When tetragonal Pb2TiSiO6 in P4/mmm, #123 is calculated with MACE-MPA-0 (machine-learned potential), the lowest optical phonon at the zone centre (negative if imaginary) is -314.9 cm⁻¹.
We ran vdW-DF-C09 on tetragonal ordered Mg0.2Hg0.4Zn0.4Se in I-4m2, #119 and found that its electron effective mass is 0.05 m_e.
When monoclinic LuTaSe4 in P2/c, #13 is calculated with MACE-MPA-0 (machine-learned potential), the volume is 24 Å³/atom.
We ran r2SCAN meta-GGA on rhombohedral Rb2KAu3Bi2 in R-3m, #166 (at 1 GPa) and found that its computed smallest direct gap is 1.404 eV.
We ran r2SCAN+rVV10 on monoclinic FeC2N2S2 in C2/m, #12 (+0.75% uniaxial strain along [100]) (remark: not the ground state) and found that its volume is 17 Å³/atom. When unstrained FeC2N2S2 (C2/m) is measured, the volume is 16.92 Å³/atom (10 K, diffraction).
When tetragonal ordered Ba0.5Sr2.5MgAg2 in I4/mmm, #139 is calculated with r2SCAN meta-GGA, the volume is 33 Å³/atom.
When hexagonal Mg3Pt2CuGa3 in P-62m, #189 is calculated with r2SCAN+SOC, the formation energy is -0.5 eV/atom.
We ran r2SCAN meta-GGA on orthorhombic Rb2FeIr3As4 in C222, #21 and found that its volume is 22 Å³/atom.